ScHfRuCo in F-43m / GGA-PBEsol / phonon-limited resistivity at 300 K 7.1 μΩ cm
orthorhombic TaNb$_3$AsBi$_3$ in Pmm2, no. 25, -2.4% axial strain in the [010] direction / GGA-PBEsol (remark: without LO-TO splitting) / top optical phonon 237 cm-1
tetragonal Hf$_4$RhAg in P4/mmm, no. 123 / r2SCAN+SOC / energy of formation -0.38 eV/atom
cubic In$_4$BiSb$_3$ in P-43m, no. 215 / revTPSS / calculated band gap 0.00 eV
AgInC4N4 in P-43m, at 6 GPa / LDA / lowest optical phonon at the zone centre (negative if imaginary) -110.2 cm⁻¹ / mean electronic relative permittivity 2.628 / long-wavelength refractive index (mean over directions) 1.621 / birefringence (extraordinary less ordinary index) 0.000
rhombohedral Ga$_5$PAs$_3$Sb in R3m, no. 160, uniaxially strained by +2.25% along [11-20], zero transverse strain / PET-OMat-S (machine-learned potential) (remark: without LO-TO splitting) / top optical phonon 332 cm-1
tetragonal CuGa$_3$Bi$_2$Te$_2$ in P-4m2, no. 115 / B1WC (remark: doubtful: the run may have ended in a false, metastable or unconverged electronic or spin state) / calculated band gap 0.43 eV
cubic NbO (niobium(II) oxide) in Pm-3m, no. 221, -0.5% axial strain in the [111] direction / r²SCAN / resistivity from phonons at 300 K (in the basal plane) 18.36 μΩ cm / resistivity from phonons at 300 K (along c) 18.13 μΩ cm / electron-phonon coupling constant λ 0.519 / electrons' mean free path at 300 K 8.234 nm; vs experimental value: unstrained NbO (Pm-3m): resistivity 21 μΩ cm (295 K), resistivity 20 μΩ cm (300 K, approximate, NbOx with x 0.98 to 1.02)
monoclinic InAlS$_2$ in Cc, no. 9, lattice parameters set to InAlSe$_2$ values / GGA-PBEsol / mean distance to the nearest neighbour 2.445 Å / mean distance from the S site to its 2 nearest neighbours 2.301 Å
MgTlO6I in P312, at 16 GPa / M08-SO / calculated band gap 5.74 eV
ScZrIn in Cmcm / HSE (remark: doubtful: a missing or small moment may come from starting with too little spin, or none) / volume 22.6 Å³/atom
Ag2PbBr4 in C2/m, +0.75% biaxial strain in the (010) plane / MACE-MPA-0 (machine-learned potential) (remark: without LO-TO splitting) / top optical phonon 152 cm-1